compound & space group & case & experiment & method & remark & result \\
\hline
SrPdSi3 & I4mm, tetragonal & - & - & DFT (PBEsol) & - & calculated band-gap energy 0.0 eV \\
HfCoCuAl & Pmm2, orthorhombic & with the lattice vectors of TiCoCuAl & - & SOGGA & - & average DOS within approximately ±0.2 eV of the Fermi level 0.588 states/eV per atom; average Fermi velocity 4.112 10⁵ m/s \\
Nb2CuCS2 & P3m1 & -0.5% biaxial strain in the (11-20) plane & - & PET-OMat-S (machine-learned potential) & without LO-TO splitting & highest Γ-point phonon frequency 600 cm⁻¹ \\
Sr2ScBiO6 & R-3, rhombohedral & - & - & hybrid DFT (HSE06) & - & E_f -2.5 eV atom⁻¹ \\
AgAu3Sn & Cm & - & - & DFT (r2SCAN) & - & volume per atom 19 Å³/atom \\
InGa3Te3S & P3m1, trigonal & ε_biax = +2% in the (0001) plane, all other strains zero & - & SCAN+rVV10 & - & calculated Eg (direct) 0.534 eV \\
CaAgCu & P4/nmm, tetragonal & with the lattice vectors of CaMgCu & - & hybrid DFT (HSE06) & - & average DOS within approximately ±0.2 eV of the Fermi level 0.316 states/eV per atom \\
BaSiN2 & I-42d, tetragonal & - & - & DFT (r2SCAN) & - & frequency of the lowest Γ-point optical mode (negative values denote imaginary frequencies) 82.90 cm⁻¹ \\
Ti4C2GeSn & P-6m2, hexagonal & - & - & DFT (r2SCAN) & - & basal-plane resistivity due to electron-phonon scattering at room temperature 15.37 μΩ-cm; c-axis electron-phonon resistivity at room temperature 64.42 μΩ-cm; λe-ph 0.335; electron mean free path λ (300 K) 7.589 nm \\
In2CoNiSb2 & R3m, rhombohedral & (10-10) in-plane biaxial strain of -1% & - & PET-OMat-S (machine-learned potential) & - & frequency of the lowest Γ-point optical mode (negative values denote imaginary frequencies) 74.21 cm⁻¹ \\
Cs2SeF2Cl4 & I4/mmm & +2.25% uniaxial strain along [110], other dimensions held & - & SG4 & - & calculated band-gap energy 2.7 eV \\
Ta2O5 & Pmmn & - & Ta2O5 (Pmmm): volume 12.73 Å³/atom (diffraction) & HSE06+D3(BJ) & - & volume per atom 14 Å³/atom \\
InGaAlP3 & P3m1, trigonal & - & - & DFT (PBEsol) & - & S-wave velocity of the polycrystalline material 3.303 km/s; Debye temperature (elastic) 391.1 K \\
Ca2Zn3La & P4/mmm & - & - & WC & doubtful: it includes the strain energy of another functional's geometry & E_f -0.2 eV atom⁻¹ \\
ordered Ta0.8Nb0.2W & P4/mmm, tetragonal & - & - & PET-OMAD-S (machine-learned potential) & - & volume per atom 17 Å³/atom \\
InAuCu2Sn8 & I4/mmm, tetragonal & - & - & DFT (r2SCAN) & - & calculated density 7.689 g/cm3; mean nearest-neighbour distance 2.844 Å; lattice parameter along the a axis 6.568 Å; c 13.90 Å; average nearest-neighbor distance at the 8-coordinate In site 3.050 Å \\
ScTlGeBr6 & P312, trigonal & - & - & PET-MAD-S 1.6 (machine-learned potential) & - & Hill shear modulus 5.40 GPa; E_VRH 14.44 GPa; C11 29.65 GPa; C12 16.24 GPa; C13 11.58 GPa; C33 13.14 GPa \\
MnP-type palladium monosilicide & - & uniaxially strained by -1.2% along [001] & - & hybrid DFT (HSE06) & without LO-TO splitting & highest Γ-point phonon frequency 390 cm⁻¹ \\
ZrGeO4 & I-4m2 & - & - & DFT (PBEsol) & - & Hill shear modulus 55.07 GPa; E_VRH 149.9 GPa; C11 306.9 GPa; C12 100.8 GPa; C13 136.8 GPa \\
ordered SnSe0.2Te0.8 & C2/m, monoclinic & - & - & DFT (PBEsol) & - & volume per atom 30 Å³/atom \\
CoPt & R-3m, rhombohedral & with the lattice vectors of RhPt & CoPt (P4/mmm): ordered moment 1.7 μB (for Co, on a powder) & PBEsol+SOC & - & average DOS within approximately ±0.2 eV of the Fermi level 1.106 states/eV per atom; largest local spin magnetic moment μ_spin 1.881 μB; maximum magnitude of the site-projected orbital moment 0.109 μB \\
AlBNAs & Amm2 & - & - & sX-LDA & - & calculated Eg (direct) 2.718 eV \\
La2BCl & R-3m, rhombohedral & - & - & DFT (r2SCAN) & - & E_f -1.0 eV atom⁻¹ \\
Pb4CdTeSe4 & I4/m, tetragonal & - & - & GFN1-xTB (tight binding) & - & volume per atom 27 Å³/atom \\
MgWN2 & P63mc, hexagonal & - & - & DFT (r2SCAN) & - & conduction-band effective mass 0.49 m₀ \\
BaSr4Mg & P4/mmm, tetragonal & - & - & mBEEF & - & volume per atom 52 Å³/atom \\
Fe4Co5 & I4/mmm & - & - & DFT (PBEsol) & - & S-wave velocity of the polycrystalline material 3.056 km/s; Debye temperature (elastic) 461.4 K \\
Ge2NiF6 & P-3, trigonal & - & - & hybrid DFT (HSE06) & - & directional harmonic mean hole mass ⟨1/mh*⟩⁻¹ 3.792 m₀; largest local spin magnetic moment μ_spin 1.813 μB \\
Cd3MgS4 & Amm2 & - & - & PET-OMat-S (machine-learned potential) & - & direction-averaged lattice contribution to the thermal conductivity at room temperature 8.551 W m-1 K-1; average lattice thermal conductivity of the isotopically pure crystal at room temperature 8.808 W m-1 K-1 \\
HfAsSb & P4/nmm, tetragonal & - & - & PET-MAD-S 1.6 (machine-learned potential) & - & C44 21.18 GPa; Poisson's ratio from the Hill-averaged bulk and shear moduli 0.343; polycrystalline longitudinal elastic wave velocity vl 4.048 km/s; S-wave velocity of the polycrystalline material 1.980 km/s; Debye temperature (elastic) 236.3 K \\
Ca2Ga4SO7 & R3m, rhombohedral & - & - & DFT (PBEsol) & - & C13 52.09 GPa; C33 251.0 GPa; C44 22.68 GPa; Poisson's ratio from the Hill-averaged bulk and shear moduli 0.386; polycrystalline longitudinal elastic wave velocity vl 5.832 km/s; S-wave velocity of the polycrystalline material 2.516 km/s \\
ordered TiS0.25Te1.75 & P3m1, trigonal & with the lattice vectors of Mo4STe7 & - & hybrid DFT (HSE06) & - & average DOS within approximately ±0.4 eV of the Fermi level 0.259 states/eV per atom \\